Calculated properties

r²SCAN predicts that the (101) MgZn7In8Al8O32 surface [Fmm2] has a surface energy of 1.18 J/m2. r²SCAN predicts that the (11-20) SrZnOSe surface [P63mc] has a surface energy of 0.65 J/m2. r²SCAN predicts that a (001) slab of rubidium zinc arsenide (Rb2Zn5As4) [Cmcm] has a surface energy of 0.42 J/m2. HSE predicts that zinc beryllium telluride (ZnBeTe2) [I-42d] has a complexity factor of the holes in HSE06 of 1.9, a hole mass in HSE06, in the lightest direction of 0.43 mₑ, a hole mass in HSE06, in the heaviest direction of 0.44 mₑ, a least vertical distance from the holes' band to the next, near its edge, in HSE06 of 0.00 eV, an assured complexity factor of the holes in HSE06 of 1.9 and an assured density-of-states mass of the holes in HSE06 of 0.66 mₑ. the study of a defect (r²SCAN, against HSE06's band edges) predicts that Ag on Mg's site in MgO [Fm-3m] has a defect's formation energy in mid-gap, under the growth that favours it of 1.91 eV. HSE predicts that Ga2TeS2 [I41md] has a volume of 26.4 Å³/atom. HSE06 with spin-orbit coupling where it matters, at 300 K gives SrZrO3 [Cmcm] a density-of-states mass of the electrons in HSE06 of 0.80 mₑ. HSE predicts that lanthanum bismuth oxide (LaBiO4) [C2/c] has a calculated least direct gap of 2.47 eV and a calculated band gap with spin-orbit coupling of 2.49 eV. RPBE gives the (111) Pt surface an adsorption energy of H by RPBE of -0.33 eV, an adsorption energy of S by RPBE of -1.51 eV and an adsorption energy of H less that of S by RPBE of 1.18 eV. r²SCAN predicts that TiTa2C3 [Immm] has an elongation of the equilibrium shape of 1, a flatness of the equilibrium shape of 1, a mean surface energy of the equilibrium shape of 1.79 J/m², a formation energy of a 5 nm particle of -0.664 eV per atom and a sphericity of the equilibrium shape of 0.81. r²SCAN+U gives lithium vanadium oxide (Li4V5O10) [P1] a calculated least direct gap of 0.75 eV. r²SCAN+rVV10 gives Zn2GeO4 [Pnma] a volume of 12.8 Å³/atom. When Zn2GeO4 (R-3) is measured, the volume is 13.41 Å³/atom (diffraction). r²SCAN+rVV10 predicts that CdAsP [I212121] has a bulk modulus of 51 GPa. r²SCAN gives a neutral O vacancy in Y2MgBe2Si2O10 [P21/c] a change of the net moment by a vacancy of 0.00 μB. rev-vdW-DF2 predicts that magnesium aluminum selenide (Mg2Al2Se5) [P-3m1] has a magnetic moment of 0.00 μB/atom. RPA, on RPBE's structures predicts that a (112) slab of samarium iridium germanide (Sm2Ir2Ge) [Immm] has an adsorption energy of CO in the RPA of -1.41 eV. r²SCAN+rVV10 predicts that the (11-2) Cu2ZnGeTe3S surface [Cm] has a surface energy of 0.58 J/m2. r²SCAN+rVV10 predicts that potassium copper hafnium telluride (KCuHfTe3) [P21/m] has a formation energy of -0.90 eV/atom. r²SCAN predicts that chromium cobalt germanide (CrCoGe) [P63/mmc] has a bulk modulus of 164 GPa. r²SCAN predicts that the Np-Ru-Ga compound NpRuGa2 [Cmcm] (remark: the magnetic order is undecided) has a magnetic moment of 0.89 μB/atom. a calculation of effective masses (r²SCAN on HSE06's structure, without spin-orbit coupling) predicts that magnesium cadmium zinc telluride (MgCd2ZnTe4) [I-4] has an electron mass in the lightest direction of 0.14 mₑ, an electron mass in the heaviest direction of 0.14 mₑ, a density-of-states mass of the electrons of 0.13 mₑ, an electrons' distance to the next band at their edge of 1.28 eV, an electrons' least distance to the next band, among the states near their edge of 1.19 eV and a distance from the electrons' edge to the other spin's of 0.00 eV. r²SCAN+rVV10 predicts that a neutral vacancy on the Au sublattice (V_Au) in neodymium gold antimonide (NdAuSb2) [P4/nmm] (remark: 4f moments left out) has a change of the net moment by a vacancy of 0.00 μB. HSEsol predicts that cadmium indium bromide (CdIn2Br4) [Pbam] has a calculated band gap of 2.51 eV. r²SCAN+rVV10 gives CrVO4-type AlPO4 a bulk modulus of 140 GPa. Experimentally, it has a bulk modulus of 118 GPa. r²SCAN gives lithium strontium yttrium sulfide (LiSrYS3) [Pnma] a bulk modulus of 52 GPa. r²SCAN+U gives strontium tungsten oxide (SrW2O6) [C2/m] a volume of 14.4 Å³/atom. r²SCAN+rVV10 gives lanthanum yttrium telluride (La4YTe7) [C2/m] a shear modulus of 22 GPa and a Young's modulus of 57 GPa. r²SCAN predicts that Cd2GeTe4 [I-4] has a magnetic moment of 0.00 μB/atom. derived from HSE06, and from the study of self-trapping (r²SCAN, with the carrier's self-interaction removed), with any spin-orbit correction predicts that actinium gallium oxide (AcGaO3) [Pm-3m] has a calculated band gap, with any spin-orbit shift, less the depth of the self-trapped hole's level of 3.66 eV. r²SCAN predicts that Na6Sr18MgRu5O36 [P-3] (remark: the magnetic order is undecided) has a largest atomic moment of 1.47 μB, a magnetisation of 0.15 T and a size of the spin polarisation at Fermi level of 100 %. r²SCAN gives mercury cadmium oxide (HgCd3O4) [Pmn21] a calculated band gap of 0.00 eV. r²SCAN predicts that a (101) slab of iron nickel silicide (FeNiSi) [Pnma] has a work function of 4.55 eV.